{"compound": "Ag3V2F14", "space_group": "C2/m, no. 12", "method": "r²SCAN+U", "volume [Å³/atom]": 16.4}
{"compound": "ScTa4N5", "space_group": "R-3m", "method": "r²SCAN", "volume [Å³/atom]": 10.7}
{"compound": "HfFeCo4Sn2", "space_group": "R-3m, no. 166", "method": "r²SCAN", "volume [Å³/atom]": 14.2}
{"compound": "NiMnF6", "space_group": "R-3, no. 148", "method": "r²SCAN+rVV10", "volume [Å³/atom]": 10.8}
{"compound": "GdNi12B6", "space_group": "R-3m, no. 166", "method": "r²SCAN", "volume [Å³/atom]": 9.9}
{"compound": "ScUTe3", "space_group": "Cmcm", "method": "GGA-PBE", "volume [Å³/atom]": 29.9}
{"compound": "V3Os5Si", "space_group": "R-3, no. 148", "method": "r²SCAN", "volume [Å³/atom]": 13.4}
{"compound": "K3GdAs2S8", "space_group": "C2/c, no. 15", "method": "r²SCAN+rVV10", "volume [Å³/atom]": 26.8, "experimental value": "volume = 27.30 Å³/atom (200 K, diffraction)"}
{"compound": "CrSbF8", "space_group": "C2221", "method": "r²SCAN+U", "volume [Å³/atom]": 14.3}
{"compound": "Ba2Au", "space_group": "Fm-3m, no. 225", "method": "r²SCAN+rVV10", "volume [Å³/atom]": 40.4}
{"compound": "K4(CO3)(O2)", "space_group": "P21, no. 4", "method": "GGA-PBEsol", "volume [Å³/atom]": 18.5}
{"compound": "Ba2SrAg3P3", "space_group": "P-62m, no. 189", "method": "HSEsol", "volume [Å³/atom]": 24.6}